Simulation summary

With DFT (PBEsol), we obtain for SnGe2Si5 (space group Pmm2) (remark: without LO-TO splitting) a maximum zone-center phonon frequency (no LO-TO splitting) of 461 cm-1.

With revTPSS, we obtain for Ti3TaN2 (space group Imm2) (remark: doubtful: it includes the strain energy of another functional's geometry) a ΔEf of -1.22 eV per atom.

With DFT (PBEsol), we obtain for HfPdSi (space group P-62m) a D(E) averaged from about 0.2 eV below to about 0.2 eV above EF of 0.379 states/eV per atom, a Voigt–Reuss–Hill shear modulus of 85.39 GPa, a Hill Young's modulus EH of 221.7 GPa, an energy relative to the Pnma phase of 47.93 meV/atom, a νH of 0.298 and a longitudinal sound speed in the polycrystalline material of 5.206 km/s.

Calculations on Nb3VFe4Sb4 (space group P-43m) with r2SCAN meta-GGA yield an effective mass of electrons of 0.43 m0.

Measurements on unstrained TiO2 (rutile, P42/mnm) find a highest zone-centre phonon of 826 cm⁻¹ (single crystal, B2g mode). With r2SCAN+D3(BJ)-ATM, we obtain for brookite titanium dioxide (+1.6% [001] uniaxial strain, lateral dimensions fixed) (remark: without LO-TO splitting) a maximum zone-center phonon frequency (no LO-TO splitting) of 845 cm-1.

With DFT-LDA, we obtain for TiTa2B4 (space group Immm) a ΔEf of -0.97 eV per atom.

Calculations on Cr2MoCo (space group Fm-3m) with MACE-MPA-0 (machine-learned potential) yield an incompressibility of 203 GPa.

Calculations on LuAg2GaS4 (space group I-4) with MACE-MPA-0 (machine-learned potential) yield a volume per atom of 24.3 A^3/atom.

With DFT (PBEsol), we obtain for Sr2Ag6Al3Ga (space group P-6m2) (remark: doubtful) a D(E) averaged from about 0.4 eV below to about 0.4 eV above EF of 0.433 states/eV per atom.

Calculations on TaWMo2P4 (space group Fmm2) with r2SCAN meta-GGA yield an electron-phonon resistivity at 300 K of 22.4 μΩ·cm.

Calculations on Sr3CdIn2 (space group P4/mmm) with DFT (PBEsol) yield a D(E) averaged from about 0.2 eV below to about 0.2 eV above EF of 0.629 states/eV per atom, a Voigt–Reuss–Hill shear modulus of 19.51 GPa, a Hill Young's modulus EH of 48.18 GPa, a second-order elastic constant C11 of 45.27 GPa, a second-order elastic constant C12 of 20.56 GPa and a second-order elastic constant C13 of 24.25 GPa.

With r2SCAN meta-GGA, we obtain for CrWSb4 (space group I422) a ρ of 9.495 g/cm3, an average nearest-neighbour interatomic distance of 2.885 Å, an average nearest-neighbor distance around Cr (CN = 10) of 2.889 Å and an average nearest-neighbor distance around W (CN = 10) of 2.889 Å.

With PBEsol+D3, we obtain for Rb2KNaAu4Se2S2 (space group Imm2) a mh* (harmonic average over directions) of 0.768 m0.

With r2SCAN+D4, we obtain for Rb4AuI2Cl (space group P2/m) (remark: doubtful) an effective mass of electrons of 0.83 m0.

With MS-B86bl, we obtain for MgIr3 (space group Imm2) a volume per atom of 14.2 A^3/atom.

Calculations on Mo2BP (space group P6_3/mmc) (constrained to the Ta2BP lattice) with HSE06 hybrid DFT yield a calculated band gap Eg of 0.00 eV.

Calculations on Mo2GaC (space group P-6m2) with r2SCAN meta-GGA yield an electron-phonon resistivity at 300 K of 30.2 μΩ·cm.

With optB86b-vdW, we obtain for LaInOSe2 (space group Aem2) (remark: doubtful: it includes the strain energy of another functional's geometry) a ΔEf of -1.90 eV per atom.

Calculations on IrSn2 (space group Fm-3m) with HSE06 hybrid DFT yield a lowest q = 0 optical phonon frequency ν_opt (minus sign if imaginary) of 148.0 cm-1.

Calculations on NaCd2GaSe2S2 (space group Fmm2) with rev-vdW-DF2 yield a mh* (harmonic average over directions) of 0.362 m0 and a mixing energy relative to NaCd2GaS4 and NaCd2GaSe4 in the I-42m structure of 4.340 meV/atom.

With r2SCAN+D3(BJ)+SOC, we obtain for PdPtAgGa (space group I4/mmm) ((001) in-plane biaxial strain of -2%) a D(E) averaged from about 0.2 eV below to about 0.2 eV above EF of 0.235 states/eV per atom, a strain energy per atom of 6.349 meV/atom and an average in-plane normal stress (+ tensile, − compressive) of -3.443 GPa.

Calculations on InScAl6N8 (space group P3m1) with DFT (PBEsol) (remark: doubtful: two programs disagree under PBEsol) yield a c-axis κ_lat at room temperature of 13.75 W/m·K.

Calculations on GaAl5P5As (space group Cm) ((001) in-plane biaxial strain of -2%) with WC yield a calculated band gap Eg of 1.06 eV.

With r2SCAN meta-GGA, we obtain for PdPt5Fe2 (space group I4/mmm) (remark: not the ground state) a lowest q = 0 optical phonon frequency ν_opt (minus sign if imaginary) of 46.46 cm-1.

With DFT (PBEsol), we obtain for RbK3Na4S4 (space group I4mm) a shear sound speed (polycrystalline) of 2.433 km/s and a Debye temperature from elastic constants of 272.8 K.

Calculations on Hg3CdSe2Te2 (space group R3m) with Stillinger-Weber (force field) yield a lowest q = 0 optical phonon frequency ν_opt (minus sign if imaginary) of 29.06 cm-1.

With SevenNet-l3i5 (machine-learned potential), we obtain for KTaF6 (space group Fm-3m) (remark: without LO-TO splitting) a maximum zone-center phonon frequency (no LO-TO splitting) of 682 cm-1.

Calculations on Sr2SiGeO6 (space group Fm-3m) with DFT (PBEsol) (remark: without LO-TO splitting) yield a maximum zone-center phonon frequency (no LO-TO splitting) of 811 cm-1.

In experiments on BiPO4 (P21/m) at ambient pressure, the volume is 13.44 Å³/atom (diffraction). With DFT (PBEsol), we obtain for bismuth phosphate (BiPO4) (space group Cmcm) (under an applied pressure of 6 GPa) a volume per atom of 12.6 A^3/atom.

With GFN1-xTB (tight binding), we obtain for Al8NP7 (space group P-4m2) a volume per atom of 20.3 A^3/atom.

Calculations on magnesium gallium selenide (MgGa2Se4) (space group P-42m) with DFT (PBEsol) (remark: doubtful) yield a low-frequency dielectric constant of 10.1.

With HSE06 hybrid DFT, we obtain for CuPtAl2 (space group Cmmm) a lowest q = 0 optical phonon frequency ν_opt (minus sign if imaginary) of 96.57 cm-1.